Calculated properties

According to PET-OMAD-S (machine-learned potential), ordered Sn0.5Si1.5GeC (space group Pmm2) (remark: doubtful: it relaxed to a cell whose proportions differ from the given one's by over 8%) has a compression modulus of 107 GPa.
At the DFT (PBEsol) level, Bi2ScAlO6 (space group P-6m2) shows a compression modulus of 156 GPa.
At the MACE-MPA-0 (machine-learned potential) level, BaFe2HfO6 (space group R3) shows a compression modulus of 132 GPa.
At the MEAM (force field) level, fcc Pd shows a compression modulus of 196 GPa. Measurements on it find a bulk modulus of 189 GPa (fcc).
At the DFT (PBE) level, wurtzite GaP (space group P63mc) shows a compression modulus of 76 GPa. In experiments on GaP (zincblende, F-43m), the bulk modulus is 87.4 GPa (EXAFS).
According to PET-OMat-S (machine-learned potential), ZrTaCo6Al4 (space group Pmm2) has a compression modulus of 162 GPa.
At the DFT (PBEsol) level, rocksalt VC (space group Fm-3m) shows a compression modulus of 331 GPa.
At the MACE-MPA-0 (machine-learned potential) level, KCoSe2 (space group C2/c) (remark: not the ground state) shows a compression modulus of 18 GPa.
According to PET-OMat-S (machine-learned potential), TiNbCAs (space group R3m) has a compression modulus of 176 GPa.
At the AM05 level, CaB6 (space group Pm-3m) shows a compression modulus of 152 GPa. In experiments on CaB6 (Pm-3m), the bulk modulus is 170 GPa (powder, synchrotron XRD in a diamond anvil cell at room temperature).
At the PET-MAD-S 1.6 (machine-learned potential) level, In2GaAs3 (space group I-4m2) (with the lattice vectors of In2GaP3) shows a compression modulus of 93 GPa.
At the PET-OMAD-S (machine-learned potential) level, Nb6PbSn (space group Pm-3) shows a compression modulus of 152 GPa.